First-principles data

## FeAsS (iron arsenide sulfide) (#14), external pressure of 1.5 GPa
r²SCAN results
volume per atom: 14.1 Å³/atom
expt.: FeAsS (P21/c) at ambient pressure: volume 14.62 Å³/atom (diffraction)

## NbAs (niobium monoarsenide) (#109), (110) biaxial strain, ε = +2%
LDA results
remark: without LO-TO splitting
highest optical phonon frequency at Γ: 278 cm-1
expt.: NbAs (I41md): highest zone-centre phonon 268 cm⁻¹ (at room temperature, by Raman spectroscopy, on a single crystal)

## Cs2Rb3KAt6 (#8)
PET-MAD-S 1.6 (machine-learned potential) results
maximum phonon frequency at Γ (simulation cell): 97.42 cm-1
formation energy referenced to the P-3m1 phases of CsK2At3 and CsRb2At3: 1.504 meV atom⁻¹

## BaSrMgB2S6 (#8), (100) biaxial strain, ε = -1%
r²SCAN results
calculated bandgap energy: 1.99 eV

## GeSnO4 (#9)
DD-r2SCANH results
calculated bandgap energy: 6.60 eV

## Y3SbS2 (#71)
MACE-MPA-0 (machine-learned potential) results
remark: without LO-TO splitting
highest optical phonon frequency at Γ: 235 cm-1

## In2Sb (#194)
TM results
enthalpy of formation: -0.03 eV per atom

## ZnGe2 (#225)
mBEEF results
remark: doubtful: the k-mesh, or the interpolation on it, may be too coarse
near-Fermi-level density of states (DOS, window half-width ≈ 0.2 eV): 0.166 states/eV per atom
Fermi velocity averaged over the Fermi surface: 6.388 10⁵ m/s

## Y2Ag2TeSSe2 (#8)
r²SCAN results
volume per atom: 25.2 Å³/atom

## BeCdZn2Se4 (R3m)
GGA-PBEsol results
single-crystal elastic constant C13: 40.23 GPa
single-crystal elastic constant C33: 126.8 GPa
single-crystal elastic constant C44: 22.00 GPa
Poisson's ratio (Hill): 0.319
isotropic aggregate VP: 4.287 km s⁻¹
transverse wave speed cT in a polycrystalline solid: 2.212 km s⁻¹

## LaCuSnS3 (P21/m)
r²SCAN results
remark: doubtful: it relaxed to a cell whose proportions differ from the given one's by over 8%
minimum optical phonon frequency ω_min at the Γ point (imaginary modes negative): 48.60 cm-1
ε∞ (isotropic average): 7.294
n_avg (long-wavelength limit, mean over directions): 2.701

## CdI2-type SiS2 (P-3m1), +1.5% uniaxial strain along [11-20]
PBEsol on HSE06 bands + SOC results
μn (directional avg., T = 300 K): 144.2 cm²/Vs
electron mobility along the stress direction at 300 K: 299.5 cm²/Vs
mean transverse electron mobility (⊥ to the loading axis, 300 K): 66.56 cm²/Vs

## LiInCu4 (#216)
HSE06 results
calculated bandgap energy: 0.00 eV

## BiGaSO6 (P312)
GGA-PBEsol results
minimum optical phonon frequency ω_min at the Γ point (imaginary modes negative): 85.54 cm-1
ε∞ (isotropic average): 5.225
n_avg (long-wavelength limit, mean over directions): 2.286
refractive index difference ne − no: 0.060

## Nb4C2SnS (#187)
r²SCAN results
basal-plane resistivity due to electron-phonon scattering at 300 K: 19.23 μΩ-cm
c-axis ρe-ph at 300 K: 59.19 μΩ-cm
dimensionless electron–phonon coupling λel-ph: 0.519
electronic MFP λe (T = 300 K): 5.776 nm

## CsRbSF6 (#156)
PET-MAD-S 1.6 (machine-learned potential) results
minimum optical phonon frequency ω_min at the Γ point (imaginary modes negative): 69.44 cm-1

## Ba2GeO4 (dibarium germanate) (#40)
LDA results
calculated minimum vertical band gap: 3.525 eV

## CrB-type YGe (Cmcm), -1.6% biaxial strain in the (001) plane
HSEsol results
calculated bandgap energy: 0.00 eV
expt.: unstrained YGe (Cmcm): band gap 0 eV (metallic, no gap)

## Sc4In2AsTe (Cmmm)
GGA-PBEsol results
θD from elastic constants: 206.8 K

## ZrMnCoGe (#216), (001) biaxial strain, ε = -3%
SevenNet-0 (machine-learned potential) results
remark: without LO-TO splitting
highest optical phonon frequency at Γ: 217 cm-1

## LiGaS2 (lithium gallium disulfide) (#122)
PET-MAD-S 1.6+D3(BJ) (machine-learned potential) results
incompressibility: 49 GPa

## HfPbGe2O8 (#65)
mBJ results
calculated bandgap energy: 2.39 eV

## 4H-stannic sulfide, ε_biax = +2% in the (0001) plane, all other strains zero
r2SCAN+D3(BJ) results
mean nearest-neighbour distance: 2.590 Å
shortest S nearest-neighbour distance: 2.590 Å
d_max from S to its first coordination shell: 2.591 Å

## Sr2SeS2 (#12)
r2SCAN+D4 results
minimum optical phonon frequency ω_min at the Γ point (imaginary modes negative): 40.40 cm-1
ε∞ (isotropic average): 5.742
n_avg (long-wavelength limit, mean over directions): 2.396

## Sr2SnO2SeS (#8)
r²SCAN results
mass density: 4.991 g/cm3
mean nearest-neighbour distance: 2.320 Å
unit cell dimension a: 12.16 Å
length of lattice vector b: 3.891 Å
lattice constant c: 7.172 Å
conventional-cell β: 121.1 deg

## Zn3CdO4 (#215)
GGA-PBEsol results
GH: 31.38 GPa
E_VRH: 87.33 GPa
maximum phonon frequency at Γ (simulation cell): 510.6 cm-1
formation energy referenced to the F-43m phases of ZnO and CdO: 21.45 meV atom⁻¹
Poisson's ratio (Hill): 0.391
isotropic aggregate VP: 5.404 km s⁻¹

## Li2PbGeS4 (#121)
GGA-PBEsol results
remark: without LO-TO splitting
highest optical phonon frequency at Γ: 392 cm-1

## In2Al2As3Bi (R3m)
r²SCAN results
volume per atom: 27.7 Å³/atom

## Sc2InY2N5 (#12)
GGA-PBEsol results
enthalpy of formation: -1.48 eV per atom

## Pt3Te2 (#155)
GGA-PBEsol results
minimum optical phonon frequency ω_min at the Γ point (imaginary modes negative): 100.0 cm-1
basal-plane resistivity due to electron-phonon scattering at 300 K: 20.58 μΩ-cm
c-axis ρe-ph at 300 K: 22.01 μΩ-cm
dimensionless electron–phonon coupling λel-ph: 0.232
electronic MFP λe (T = 300 K): 11.59 nm

## La2ZrInO (#123)
mBEEF results
volume per atom: 23.6 Å³/atom

## VW4 (#166)
r2SCAN+SOC results
volume per atom: 15.4 Å³/atom